Simulation summary

According to HSE06, hexagonal LaNiSb (P6$_3$/mmc, no. 194) has a computed E$_g$ of 0.0 eV.
At the r²SCAN level, atokite (Pd$_3$Sn) shows a computed E$_g$ of 0.0 eV.
According to r2SCAN+rVV10, the (01-12) rhombohedral sodium hexafluorotantalate surface (R-3, no. 148) has a surface energy γ of 0.2 J m-2.
At the DFT code (r2SCAN) level, aluminum-doped 4H-SiC with a doping concentration of 10^19.4 cm⁻³, grown at 2200 °C, an anion share of 0.9 and a hydrogen pressure of 10^−1 bar (remark: hydrogen from H2 or its compound with the anion, whichever gives it the lower chemical potential) shows a log10 of the free hole concentration p in cm⁻³ of 18.64, an acceptor level E$_A$ of 0.160 eV and a supersaturation in energy terms of -1.18 eV.
At the GGA-PBE level, orthorhombic barium monosilicide (Cmcm, no. 63) shows a volume per atom of 32 Å³/atom. Experiment gives it a volume of 30.97 Å³/atom (diffraction).
At the VASP (HSE06 on PBE+U geometries) level, Sr in 4 nm of Ga22In14N36 shows an E$_t$ − E$_v$ of 0.8068 eV, an E$_b$ (electron capture) of 0.218 eV, a log10 of the SRH recombination lifetime of -7.17 s and a log₁₀ η$_{int}$ at 10 A/cm² of 1.67 %.
According to r2SCAN+rVV10, tetragonal Li$_2$BaPbS$_4$ (I-42m, no. 121) has a D$_{calc}$ of 4.19 g/cc, an E$_{hull}$ (compound itself excluded from the hull) of 68 meV atom⁻¹ and a cohesion energy of 3.91 eV per atom.
According to r²SCAN, SrCdZnF6 (Aea2) has a formation energy per atom of -3.1 eV per atom.
At the r2SCAN+rVV10 level, orthorhombic PbThF$_8$ (P2$_1$2$_1$2, no. 18) shows a magnetic moment of 0.0 μ_B/atom.
According to our DFT code (PBE), the TiC metal gate on 1.8 nm HfO$_2$ over 0.7 nm SiO$_2$ (cap plane: 1 Si, oxygen plane: 2 N, contact plane: 4 Zr) has a threshold voltage V$_{th}$ of -0.178 V, a Φ$_m$,eff of 4.03 eV and an interface separation work (W$_{sep}$) of 7.93 J m-2.
According to r2SCAN+rVV10, HfSn2S6 (P-3m1) has a volume per atom of 23 Å³/atom.
According to our DFT code (r2SCAN), silicon containing 10^20 boron atoms per cm³ and grown at 1200 °C has a log10 of the free hole concentration p in cm⁻³ of 20.00, an acceptor level E$_A$ of 0.0274 eV, a log₁₀(solubility/cm⁻³) of 20.15 and a supersaturation in energy terms of -0.0717 eV.
According to HSE06, scheelite strontium tungstate has a computed smallest valence-to-conduction band separation at the same k-point of 6.05 eV.
According to r²SCAN, monoclinic Na$_5$Ba$_2$LaO$_6$ (Cm, no. 8) has a D$_{calc}$ of 4.29 g/cc, an E$_{hull}$ (compound itself excluded from the hull) of 46 meV atom⁻¹ and a cohesion energy of 4.33 eV per atom.
According to r²SCAN, Ca3PbS4 (Pmmm) has a volume per atom of 24 Å³/atom.
At the VASP (PBEsol) level, GaP:Zn ([Zn] = 1×10¹³ cm⁻³, ε = +0.5%) (remark: the next with an even envelope) shows an energy separation to the next level of 26.3 meV.